Calculated properties

compound  symmetry  system  expt.  method  result
Ag₃PO₄  P-43m  -  Ag3PO4 (P-43n): refractive index 1.975 (powder, at 589 nm, grain immersion in index oils)  MS0  onset of strong absorption (10 per μm) 3.864 eV; reflectance at 589 nm 12.10 %; refractive index at 589 nm 2.039; extinction coefficient at 589 nm 0.207; refractive index at 193 nm 1.928; extinction coefficient at 193 nm 0.630
WGe₂  I4/mmm  +2.4% (110) biaxial strain  -  hybrid DFT (HSE06)  theoretical band gap 0.00 eV
Ga4TeSeS2  P1  -  -  PBEsol+D3  theoretical band gap 1.00 eV
In₃Au₁₂Fe  P4/mmm  -  -  PBEsol+DMFT  largest lasting moment of a d shell in the paramagnet 2.784 μB; largest instantaneous moment of a d shell 2.854 μB